Simulation summary

Crystal; Space group; Functional; Result; observed
Bi4Te2S; R-3m; r2SCAN+D4; B0 31 GPa; -
CuLuS2; P3m1; HSE06; calculated energy gap 2.41 eV; -
N4Th3; R-3m; HSE06; calculated energy gap 2.39 eV; band gap = 1.7 eV
La2Ti3O9; C2/m; r²SCAN; B0 201 GPa; -